First-principles data

N5 Nb2 Ta1 Ti2 (No. 12), +1% biaxial strain in the (010) plane
functional: SevenNet-l3i5 (machine-learned potential)
energy relative to the unstrained cell: 2.517 meV/atom
mean in-plane stress, positive in tension: 3.928 GPa

Al1 Ga1 In2 P4 (No. 8)
functional: PBE
volume: 23.6 Å³/atom

rocksalt silver fluoride (No. 225), -1.2% uniaxial strain along [001]
functional: PBEsol
remark: doubtful
density of states within about 0.2 eV of the Fermi level: 0.235 states/eV per atom

δ-titanium hydride
functional: PBEsol
mean Fermi velocity: 1.954 10⁵ m/s

cubic Laves phase ZrV₂, -2.4% biaxial strain in the (001) plane
functional: MACE-MPA-0 (machine-learned potential)
lowest optical phonon at the zone centre (negative if imaginary): 41.41 cm⁻¹

Al1 Ga4 In2 S12 Sc1 (No. 1)
functional: HSEsol
calculated band gap: 2.10 eV

Co3 Hf4 Ni1 (No. 229)
functional: PET-OMat-S (machine-learned potential)
shear modulus (Hill average): 45.58 GPa
Young's modulus (Hill average): 123.9 GPa
elastic constant C11: 200.2 GPa
elastic constant C12: 119.8 GPa
elastic constant C44: 49.57 GPa
Poisson's ratio (Hill average): 0.359

Ag9 Au1 In2 (No. 123), +2.4% biaxial strain in the (100) plane
functional: PBEsol
lattice constant c: 12.45 Å
density: 11.00 g/cm³
mean distance to the nearest neighbour: 2.866 Å
shortest distance from Au to its first shell of neighbours: 2.835 Å
longest distance from Au to its first shell of neighbours: 2.927 Å
strain normal to the (100) plane: -3.487 %

EuGe2-type barium disilicide, +4.5% shear strain between [11-20] and [0001]
functional: r2SCAN
remark: doubtful
mean Fermi velocity: 5.694 10⁵ m/s

LiAgH3 (R3c)
functional: PET-MAD-S 1.6 (machine-learned potential)
lowest optical phonon at the zone centre (negative if imaginary): 144.7 cm⁻¹

mercuric bromide, two-dimensional crystal
functional: PBEsol
electron effective mass: 0.52 m_e

ruthenium aluminide (No. 187), on the lattice of CoAl
functional: PBEsol
density of states within about 0.2 eV of the Fermi level: 0.479 states/eV per atom
mean Fermi velocity: 6.662 10⁵ m/s

B1 rubidium bromide, +3% biaxial strain in the (110) plane, other dimensions held
functional: PBE
electron effective mass: 0.40 m_e

Nb2 Ru9 Ta1 (No. 65), +1.6% biaxial strain in the (100) plane
functional: r2SCAN
density of states within about 0.4 eV of the Fermi level: 1.118 states/eV per atom
energy relative to the unstrained cell: 12.03 meV/atom
mean in-plane stress, positive in tension: 8.356 GPa

Ag1 Cl1 In1 P1 (No. 187)
functional: rVV10
volume: 26.8 Å³/atom

YGa3Te4 (I422)
functional: PET-OMat-S (machine-learned potential)
volume: 26.9 Å³/atom

ordered Ga₀.₅Al₀.₅P (No. 115)
functional: PBEsol
lowest optical phonon at the zone centre (negative if imaginary): 116.5 cm⁻¹
mean electronic relative permittivity: 9.457
long-wavelength refractive index (mean over directions): 3.075

ordered WS₀.₇₅Se₁.₂₅ (No. 156), -1% biaxial strain in the (0001) plane
functional: HSE06@PBE
calculated smallest direct gap: 1.573 eV

Nowotny–Juza lithium zinc arsenide
functional: PBEsol
remark: without LO-TO splitting
highest zone-center phonon: 330 cm-1

m-zirconia, -1% uniaxial strain along [010]
functional: HSE06@PBE
calculated band gap: 5.59 eV
experiment: unstrained ZrO2 (P21/c): band gap 5.5 eV

bismuth telluroiodide (No. 186)
functional: r2SCAN
calculated smallest direct gap: 1.429 eV
experiment: BiTeI (P-3m1): band gap 0.38 eV

C1 Cr2 Fe1 Sn1 (No. 123)
functional: PBE
volume: 12.2 Å³/atom

ordered Mg₀.₂₅Zn₀.₇₅O (No. 6), +4.5% shear strain between [100] and [001]
functional: PBE+D3
calculated band gap: 1.26 eV
experiment: Mg0.25Zn0.75O (alloy, P63mc): band gap 3.83 eV (film, optical absorption)

AgInSeS (I212121)
functional: r2SCAN
volume: 26.2 Å³/atom